Calculations on Sr₄Ca₂Pt₃Li₃ in P1, no. 1 with HSE06 yield a theoretical electronic band gap of 0.0 eV.
Calculations on Ag₂In₃ in C2/m, no. 12 with HSEsol yield a theoretical electronic band gap of 0.0 eV.
Calculations on MnPdNi₄ in P-1, no. 2 with PBEsol yield a theoretical electronic band gap of 0.0 eV.
Calculations on Co₄PdNi in Amm2, no. 38 with HSE06 yield a theoretical electronic band gap of 0.0 eV.
With LDA, we obtain for a (10-10)-oriented Ba₇Sr₄Ca surface in P-3m1, no. 164 (11.7 Å slab) a theoretical electronic band gap of 0.0 eV.
Calculations on the (001) surface of PbBiO2F in P21/m (14.4 Å film) with HSE06 yield a theoretical electronic band gap of 3.3 eV.
With LDA, we obtain for a thin film exposing the (001) face of InSe (t ≈ 9 Å, outermost In atoms replaced with Ga) a theoretical electronic band gap of 0.0 eV.
With HSE06, we obtain for the (010) surface of NbVMo2B4 in Amm2 (7.9 Å film) a theoretical electronic band gap of 0.0 eV.
Calculations on a (11-20)-oriented Cd₄ZnSTe₄ surface in R3m, no. 160 (4.4 Å slab) with HSE06 yield a theoretical electronic band gap of 2.8 eV.
With HSEsol, we obtain for the (110) surface of Y4ZnAl3 in P4/mmm (5.0 Å film) a theoretical electronic band gap of 0.0 eV.
With HSEsol, we obtain for a (0 0 1)-oriented GaO surface in P4₁2₁2, no. 92 (9.0 Å slab) a theoretical electronic band gap of 0.0 eV.
With HSEsol, we obtain for the (100) surface of MgAg2SiS4 in I-42m (13.7 Å film) a theoretical electronic band gap of 2.1 eV.
Calculations on a (1 1 0)-oriented Mg₂FeGa₃ surface in Cmcm, no. 63 (9.0 Å slab) with HSE06 yield a theoretical electronic band gap of 0.0 eV.
Calculations on V₂MoFe in Fm-3m, no. 225 with HISS+SOC yield a theoretical electronic band gap of 0.0 eV.
Calculations on the (100) surface of Mg2Zn3S5 in Imm2 (5.8 Å film) with HSE06 yield a theoretical electronic band gap of 3.8 eV.
Calculations on delafossite AgAlO₂ in R-3m, no. 166 with DD-PBE0 yield a theoretical electronic band gap of 3.1 eV. In the lab, AgAlO2 (R-3m) shows a band gap of 3.2 eV (3-layer polytype, powder, diffuse reflectance).
Calculations on a (1 0 1)-oriented Rh₂CoAl₃ surface in P4/mmm, no. 123 (11.1 Å slab) with HSE06 yield a theoretical electronic band gap of 0.0 eV.
Calculations on Cu₂ZrS₃ in Cm, no. 8 with HSE06 yield a theoretical electronic band gap of 1.0 eV.
Calculations on LaAg₂Al₂ in I4/mmm, no. 139 with HSE12s yield a theoretical electronic band gap of 0.0 eV.
With r²SCAN+SOC, we obtain for a (0 0 1)-oriented Rh₈Ni surface in I4/mmm, no. 139 (3.8 Å slab) a theoretical electronic band gap of 0.0 eV.
With HSE06, we obtain for the (010) surface of GaAl3N2P2 in Cm (5.2 Å film) a theoretical electronic band gap of 2.3 eV.
Calculations on a (1 0 0)-oriented Ta₂WTiC₄ surface in I-4m2, no. 119 (6.6 Å slab) with HSE06 yield a theoretical electronic band gap of 0.0 eV.
Calculations on a thin film exposing the (100) face of BaMgAu₂Zn (t ≈ 9 Å, outermost Au atoms replaced with Ag) with HISS yield a theoretical electronic band gap of 0.0 eV.
Calculations on a (11-20)-oriented LaZnPS surface in R-3m, no. 166 (10.8 Å slab) with r2SCAN yield a theoretical electronic band gap of 1.6 eV.
With HSE06, we obtain for CaZnO₂ in Pnma, no. 62 a theoretical electronic band gap of 3.8 eV.
Calculations on Sr4TiRuO8 in Cmmm with BEEF-vdW yield a theoretical electronic band gap of 0.0 eV.
With HSE06, we obtain for InGaSSe in Pmn21 a theoretical electronic band gap of 1.9 eV.
Calculations on Co₃PtNi₂ in C2/m, no. 12 with HSE12s yield a theoretical electronic band gap of 0.0 eV.
With AM05, we obtain for stishovite (SiO₂) in P4₂/mnm, no. 136 a theoretical electronic band gap of 5.5 eV. As measured, SiO2 (P42/mnm) has an optical gap of 8.75 eV (single crystal, 290 K, optical absorption threshold).
Calculations on VMn₃Te₈ in R-3m, no. 166 with HISS yield a theoretical electronic band gap of 0.0 eV.
With HSE06, we obtain for a (1 0 0)-oriented HfTi₂N surface in Cmmm, no. 65 (4.6 Å slab) a theoretical electronic band gap of 0.0 eV.
With HISS, we obtain for a (11-20)-oriented Ti₂InN surface in R3m, no. 160 (9.1 Å slab) a theoretical electronic band gap of 0.0 eV. As measured, bulk Ti2InN (Cr2AlC type, P63/mmc) has a band gap of 0 eV (a metal, no gap).